First-principles data

Within DFT (PBEsol), the (0001) surface of Mn3Ir (P63/mmc) (4.0 Å film) (remark: doubtful) is found to have a computed bandgap energy of 0.0 eV. Experimentally, bulk Mn3Ir (L12 (AuCu3 type), Pm-3m) has a band gap of 0 eV (metallic, no gap).
Within PBE0@PBE, a nanosheet of SnSSe (P-3m1) (3 ML) is found to have a computed bandgap energy of 2.2 eV. As measured, SnSSe (alloy, P-3m1) has a band gap of 1.59 eV (nanostructure, diffuse reflectance).
Within DFT (PBEsol), Sr2CaAsBr3 (P4/mmm) is found to have a computed bandgap energy of 1.3 eV.
the KNaSe (110) surface (F-43m) (t_film = 12.9 Å) was studied in HSE06@PBE, where its computed bandgap energy equals 2.7 eV.
Within r2SCAN meta-GGA, a (001) thin film of Cu3Al2 (t_film ≈ 10 Å, surface ∥ parent {103}_tet) is found to have a computed bandgap energy of 0.0 eV.
Within DFT (PBEsol), a (001) film of MgCuAl2 (about 14 Å thick, with Cd for the outermost Al) is found to have a computed bandgap energy of 0.0 eV.
Within PBE+D3(BJ), SnPbI4 (P2/m) is found to have a computed bandgap energy of 1.9 eV.
Within HSEsol, ordered Al0.25Ga0.75P (P-43m) is found to have a computed bandgap energy of 2.2 eV.
the ZrCuSiP (100) surface (P4/nmm) (t_film = 3.6 Å) was studied in WC, where its computed bandgap energy equals 0.0 eV.
Within HSE06 hybrid DFT, VMoO5 (P4/n) is found to have a computed bandgap energy of 2.4 eV. Measurements on it find an optical gap of 0.9 eV (direct allowed extrapolation, lower of two edges, photoacoustic spectroscopy).
the chalcopyrite CuInS2 (110) surface (I-42d) (t_film = 3.9 Å) was studied in r2SCAN meta-GGA, where its computed bandgap energy equals 1.8 eV. As measured, bulk CuInS2 (I-42d) has a band gap of 1.55 eV (bulk).
Within PBEsol+D3, KNO3 phase IV is found to have a computed bandgap energy of 2.7 eV.
Within PBEsol+D3, the ordered Ge0.5Si0.5O2 (010) surface (Cmmm) (t_film = 12.3 Å) is found to have a computed bandgap energy of 2.3 eV.
Within PW91, a nanosheet of GeSSe (P3m1) (2 ML) is found to have a computed bandgap energy of 0.0 eV.
the α-quartz GeO2 (0001) surface (t_film = 7.7 Å) was studied in r2SCAN meta-GGA, where its computed bandgap energy equals 3.0 eV. In the lab, bulk GeO2 (hexagonal, quartz type, P3121) shows a band gap of 6.6 eV.
Within HSE06@PBE, a sheet of α-GeSe (Pnma) (1 layer) is found to have a computed bandgap energy of 1.5 eV. When GeSe (Pnma) is measured, the band gap is 1.26 eV (nanostructure, 4 layers, diffuse reflectance).
Within DFT (PBE), the ordered InP0.5Sb0.5 (11-20) surface (R3m) (t_film = 6.6 Å) is found to have a computed bandgap energy of 0.3 eV.
ordered Sn0.5Ge0.5S2 (P2/m) was studied in LDA (VWN), where its computed bandgap energy equals 0.7 eV.
Within DFT (PBEsol), the LiFeSSe (11-20) surface (P3m1) (t_film = 3.5 Å) (remark: doubtful) is found to have a computed bandgap energy of 0.0 eV.
Within DFT-LDA, PbSi7 (R3m) is found to have a computed bandgap energy of 0.0 eV.
A nanosheet of ordered Hf0.5Zr0.5SSe (Cm) (2 ML) was studied in PBE+D3(BJ), where its computed bandgap energy equals 0.5 eV.
Within LDA (VWN), a nanosheet of Pt3TeS2Se3 is found to have a computed bandgap energy of 1.4 eV.
A nanosheet of NbSTe (R3m) (3 ML) was studied in DFT (PBEsol), where its computed bandgap energy equals 0.0 eV.
Within HSE06 hybrid DFT, the Cd3S2Se (11-20) surface (P3m1) (t_film = 4.3 Å) is found to have a computed bandgap energy of 3.0 eV.